Formula & Symmetry & Case & Theory & Remark & Electron affinity χ [eV] & measured \\
\hline
germanium(II) selenide & R-3m & two-dimensional structure, 2L & WC & - & 4.1 & GeSe (Pnma): electron affinity = 4.27 eV (ionisation energy less the band gap) \\
La2CoAlO6(11-20) surface & R-3 & 8.0 Å thick film & HISS & - & 3.6 & - \\
GaAl2N2P(11-20) surface & P3m1 & 6.7 Å thick film & GGA-PBEsol & - & 4.1 & - \\
Cu2SiSSe2(100) surface & Cmc21 & 5.7 Å thick film & DFT-LDA & - & 3.8 & - \\
SrSbAsO6(11-20) surface & P312 & 5.1 Å thick film & r2SCAN+rVV10 & - & 3.3 & - \\
KMgSbCl6(11-20) surface & P312 & 10.0 Å thick film & HSE06 hybrid DFT & - & 3.4 & - \\
GaAlBi2(11-20) surface & R3m & 11.2 Å thick film & HISS & - & 4.0 & - \\
Al5P3AsSb(11-20) surface & R3m & 4.0 Å thick film & r2SCAN meta-GGA & - & 3.6 & - \\
Sn2Pt2SSe7 & Cm & two-dimensional structure, 2L & DFT-LDA & doubtful & 4.9 & - \\
In5As2Sb3 & Imm2 & (010) surface, 11.2 Å film & r2SCAN meta-GGA & - & 4.2 & - \\
ScAsTe & - & (010) film, about 8 Å thick (on the ordered crystal's own axes), with P for the outermost As & HSE06 hybrid DFT & - & 4.2 & - \\
Pb5STe4(010) surface & C2/m & 9.0 Å thick film & GGA-PBEsol & - & 3.9 & - \\